{"formula": "FeNbF6", "sg": "Fm-3m", "xc": "PBEsol+SOC", "DOS near E_F (about ±0.2 eV) [states/eV per atom]": 0.603, "largest atomic spin magnetic moment [μB]": 3.573, "largest absolute orbital contribution to an atom's magnetic moment [μB]": 0.106}
{"formula": "TiSiO4", "sg": "P63mc", "xc": "DFT-r2SCAN", "remark": "without LO-TO splitting", "top zone-centre optical mode [1/cm]": 1150}
{"formula": "TaNbAsN", "sg": "Pc", "xc": "DFT-r2SCAN", "atomic volume [A^3/atom]": 16}
{"formula": "SiP", "sg": "C2/m", "case": "uniaxial [010] strain of +3%, laterally clamped", "xc": "HSE06+D3(BJ)", "remark": "without LO-TO splitting", "top zone-centre optical mode [1/cm]": 566, "measured": "unstrained SiP (Cmc21): highest zone-centre phonon = 554 cm⁻¹ (polarised Raman)"}
{"formula": "Ru2Pt", "sg": "R32", "xc": "vdW-DF-C09", "atomic volume [A^3/atom]": 14}
{"formula": "LaCaAuAg", "sg": "F-43m", "xc": "PET-OMat-S (machine-learned potential)", "B_0 [GPa]": 52}
{"formula": "Ag3CuAl4", "sg": "P4/mmm", "xc": "PET-OMAD-S (machine-learned potential)", "G_VRH [GPa]": 24.04, "Hill-averaged Young's modulus [GPa]": 67.11, "c11 [GPa]": 173.8, "c12 [GPa]": 77.32, "c13 [GPa]": 80.69, "c33 [GPa]": 144.2}
{"formula": "LaAg2Al2", "sg": "I4/mmm", "case": "at 6 GPa", "xc": "DFT (LDA)", "DOS near E_F (about ±0.2 eV) [states/eV per atom]": 0.590}